DFT results

- monoclinic ordered Ta0.8Nb0.2C(100) slab in C2/m, No. 12, 9.1 Å thick layer: r²SCAN (remark: doubtful: it includes the strain energy of another functional's geometry) E_surf 3.42 J/m^2
- TiH2, (101) film, about 8 Å thick, with F for the outermost H: revPBE work function 3.72 eV
- Ta2PdS6 in C2/m, neutral Pd-on-Ta antisite, 27-atom cell, from the pure elements: PET-OMat-S (machine-learned potential) (remark: doubtful: it includes the strain energy of another functional's geometry) formation energy 4.28 eV
- trigonal ordered W0.75Mo0.25S0.75Se1.25 in P3m1, No. 156, neutral Se monovacancy (site 5 of 5), 36-atom cell, μi = μi(pure element): PBE+D3(BJ) formation energy 2.98 eV
- orthorhombic Si3GeSn2 in Imm2, No. 44: r²SCAN cell length a 4.097 Å, b-axis lattice constant 4.129 Å, c-axis length 17.70 Å, mass density 4.374 g cm⁻³, mean nearest-neighbor separation 2.481 Å, minimum interatomic distance excluding H atoms 2.417 Å
- CuPt-ordered In0.5Ga0.5Sb(11-20) slab, 4.5 Å thick layer: r²SCAN ionization potential 5.05 eV
- monoclinic ordered AlAs0.5Sb0.5 in Cm, No. 8: PET-MAD-S 1.6+D3(BJ) (machine-learned potential) volume 25.8 A^3/atom
- trigonal B2NP(11-20) slab in P3m1, No. 156, 5.8 Å thick layer: HSE06@PBE conduction band minimum below the vacuum level 4.00 eV
- BaSnS2, slab model of the (010) surface, thickness of about 12 Å, with substitution of the outermost Ba by Pb: GGA-PBE ionization potential 4.87 eV
- hexagonal InAlO3(10-10) slab in P63/mmc, No. 194, 8.5 Å thick layer: PBE0@PBE ionization potential 7.37 eV
- BCT-zinc(II) oxide(100) slab, 11.1 Å thick layer: HSE06@PBE (remark: doubtful: differences from other cells or methods may come from unequal k-meshes, smearings or other settings) calculated bandgap 2.73 eV; vs experiment: bulk ZnO (P63mc): band gap 3.2 eV (bulk)
- cubic CsRbSnBr6 in F-43m, No. 216: HSE calculated bandgap 2.46 eV
- monoclinic ordered Sn0.4Ge0.6Se0.6Te0.4 in Cm, No. 8, neutral Sn-on-Ge antisite (site 1 of 3), 30-atom cell, μi = μi(pure element): MACE-MPA-0 (machine-learned potential) formation energy -0.31 eV
- monoclinic Al6PSb5 in Pm, No. 6: mBJ CBM effective mass 0.25 m_e
- monoclinic ordered Sn0.5Ge0.5Sb2Te4 in P2/m, No. 10, 2D form, 2 layers thick: HSE06@PBE calculated lowest direct bandgap 0.620 eV
- niobium metal, slab model of the (110) surface, thickness of about 12 Å, with substitution of the outermost Nb by Ni: GGA-PBE mean nearest-neighbor separation 2.564 Å, vertical distance between the top and bottom atoms 8.381 Å, first-neighbor distance from a substitutional site to the film's host atoms 2.492 Å
- rhombohedral Ti3NbN4(11-20) slab in R-3m, No. 166, 7.4 Å thick layer: DFT-LDA mean nearest-neighbor separation 2.006 Å, distance between the top and bottom atomic planes of the slab 6.033 Å, shortest nearest-neighbor distance 1.943 Å
- monoclinic ordered Ta0.5Nb0.5Al3(010) slab in C2/m, No. 12, 3.8 Å thick layer: r²SCAN (remark: doubtful: it includes the strain energy of another functional's geometry) E_surf 2.17 J/m^2
- trigonal HfZr2TaS8 in P3m1, No. 156: r²SCAN calculated bandgap 0.00 eV
- rhombohedral zirconium nitride chloride in R-3m, No. 166: rev-vdW-DF2 volume 17.3 A^3/atom; vs experiment: volume 17.29 Å³/atom (diffraction)
- Ga5AlN6 in P31m, (10-10) surface, 14.3 Å film: GGA-PBEsol conduction band minimum below the vacuum level 3.91 eV
- tetragonal calcium diazenide in I4/mmm, No. 139, substitutional B on the N site, 1 out of 16: LAK average DOS within approximately ±0.4 eV of the Fermi level 0.444 states/eV per atom
- cubic BeCo(110) slab in Pm-3m, No. 221, 14.5 Å thick layer: GGA-PBEsol average DOS within approximately ±0.2 eV of the Fermi level 0.999 states/eV per atom, spin polarization near EF -50.02 %, maximum site-projected spin moment 0.854 Bohr magnetons
- auricupride (AuCu3), (111) slab, 8.6 Å thick layer: revPBE work function 4.60 eV